[PET-MAD-S 1.6 (machine-learned potential)] Pd3In4 in #166: formation energy = -0.45 eV per atom
[HSE03] half-Heusler MnPtSn in #216: magnetic moment = 1.41 μB per atom; vs experiment: saturation moment per atom = 1.17 μB (C1b)
[DFT (LDA)] BaLaFe2O6 in #123: density of states within about 0.2 eV of the Fermi level = 0.386 states/eV per atom, spin polarisation near the Fermi level = -48.76 %, largest spin moment on one atom = 2.762 μB
[DFT (PBEsol)] NaAlTiSe4 in #82 (remark: without LO-TO splitting): highest zone-center phonon = 357 cm⁻¹
[DFT (r2SCAN)] IrCu4Al5 in P4/mmm: bulk modulus = 145 GPa
[MS2] RhCo3 in #187: mean Fermi velocity = 3.183 10⁵ m/s, spin polarisation near the Fermi level = -25.47 %, largest spin moment on one atom = 1.912 μB
[PET-MAD-S 1.6 (machine-learned potential)] SrRhIrGe2 in I-4m2: formation energy = -0.80 eV per atom
[HSE12s] Na2CaSiSe4 in I-42m: theoretical band gap = 3.20 eV
[r2SCAN+D4] P in R-3m, started as C2/m: theoretical band gap = 0.00 eV; vs experiment: P (orthorhombic layered black phosphorus, Cmce): band gap = 0.3 eV (electrical measurements)
[PET-OMAD-S (machine-learned potential)] NaScO2 in #194: elastic constant C44 = 32.97 GPa, Poisson's ratio (Hill average) = 0.243, longitudinal speed of sound in a polycrystal = 7.307 km/s, transverse speed of sound in a polycrystal = 4.256 km/s, elastic Debye temperature = 618.9 K
[DFT (PBEsol)] ZnNi5 in #65, +3% uniaxial strain along [100]: density of states within about 0.2 eV of the Fermi level = 1.259 states/eV per atom, spin polarisation near the Fermi level = -60.39 %, largest spin moment on one atom = 0.439 μB, energy relative to the unstrained cell = 4.758 meV/atom, uniaxial stress, positive in tension = 4.745 GPa
[PET-OMat-S (machine-learned potential)] FeRu2Co2Pt4 in Cm: volume = 13.8 Å³ per atom
[DFT (PBEsol)] La2FeGe4 in #38: lattice constant a = 4.238 Å, lattice constant b = 4.325 Å, lattice constant c = 16.21 Å, density = 6.976 g/cm³, mean distance to the nearest neighbour = 2.613 Å
[hybrid DFT (HSE06)] Rb2SnSe2O8 in #166: elastic constant C33 = 64.16 GPa, elastic constant C44 = 16.42 GPa, Poisson's ratio (Hill average) = 0.298, longitudinal speed of sound in a polycrystal = 3.678 km/s, transverse speed of sound in a polycrystal = 1.974 km/s, elastic Debye temperature = 257.7 K
[PET-OMat-S (machine-learned potential)] Mn3Pd2Ni in #74: lowest optical phonon at the zone centre (negative if imaginary) = 78.94 cm⁻¹
[DFT (r2SCAN)] Zn5CuSiO8 in #71: median energy of the optical transitions = 7.347 eV
[DFT (PBEsol)] tiemannite (mercuric selenide), +2.4% shear strain between [110] and [001]: energy relative to the unstrained cell = 1.115 meV/atom, shear stress = 0.525 GPa
[EAM (force field)] Mo4W5 in C2/m, -3% biaxial strain in the (001) plane, other dimensions held: energy relative to the unstrained cell = 63.69 meV/atom, mean in-plane stress, positive in tension = -22.70 GPa
[DFT (PBEsol)] Ru7Co in #187: magnetic moment = 0.12 μB per atom
[DD-PBE0] Zn5SeTe4 in I-4: theoretical band gap = 1.80 eV
[WC] MnFe2Al3 in #65, at 8 GPa: magnetic moment = 0.51 μB per atom
[DFT (PBEsol)] Ag2FeGeSe4 in #31 (remark: not the ground state): volume = 23.8 Å³ per atom
[DFT (r2SCAN)] Li2InGaS4 in #121: onset of strong absorption (10 per μm) = 3.741 eV, reflectance at 589 nm = 16.49 %, refractive index at 589 nm = 2.367, extinction coefficient at 589 nm = 0.000, refractive index at 193 nm = 2.507, extinction coefficient at 193 nm = 1.187
[HSE06+BSE] zinc-blende gallium(III) nitride, -0.8% uniaxial strain along [110]: refractive index at 589 nm with excitons = 2.544; vs experiment: unstrained GaN (cubic, F-43m): refractive index = 2.312 (extrapolated to infinite wavelength)